DFT results

Formula	Symmetry	measured	Theory	Remark	Result
SrPtZn₂	No. 160	-	PET-OMat-S (machine-learned potential)	-	bulk modulus 52 GPa
Pt₃S₂Se₄	No. 164	-	TM	doubtful: the gap is so narrow that the bands may be crossed or inverted	theoretical band gap 0.04 eV
NbCo2	Fd-3m	volume 12.95 Å³/atom (diffraction)	HSE12s	-	volume 12.4 Å³ per atom
CsRb₃Co₂O₄	No. 38	-	HSE06	doubtful	mean electron effective mass 2.98 electron masses